Computed values

r²SCAN run on CaGeF6 in Pna21 finished: calculated smallest direct gap = 7.11 eV
r²SCAN+rVV10 run on rhombohedral bismuth telluride, nonmagnetic calculation finished: calculated smallest direct gap = 0.70 eV; vs measured: Bi2Te3 (R-3m): smallest direct gap 0.18 eV
HSE06 run on Cd4I5Cl in P3m1 finished: calculated smallest direct gap = 2.84 eV
HSE06 run on YBaAgSe3 in Cmcm finished: calculated smallest direct gap = 2.40 eV
HSE06 run on LaSrAsTe in R3m finished: calculated smallest direct gap = 1.81 eV
HSE06 run on K3ReO4 in I-42m finished: calculated smallest direct gap = 3.51 eV
HSE06+D3 run on PtPdBr4 in C2/c finished: calculated smallest direct gap = 1.73 eV, calculated electronic band gap Eg with SOC included = 1.58 eV, crystallographic density Dx = 6.94 g/cm^3, energy relative to competing phases = -10 meV per atom
r²SCAN+U+rVV10 run on MnH3F5 in C2 finished: calculated smallest direct gap = 4.32 eV
HSE06 run on Zr6BeBa3Cl18 in R-3c finished: calculated smallest direct gap = 1.71 eV
HSE06 run on Fe4TeSe5 in P1 finished: calculated smallest direct gap = 1.35 eV
HSE06 run on CdIrLiH6 in F-43m finished: calculated smallest direct gap = 5.21 eV
HSE06 run on NaNbO3 (sodium niobate) in Fd-3m finished: calculated smallest direct gap = 4.53 eV; vs measured: NaNbO3 (Pbcm): smallest direct gap 4.45 eV (295 K, spectroscopic ellipsometry)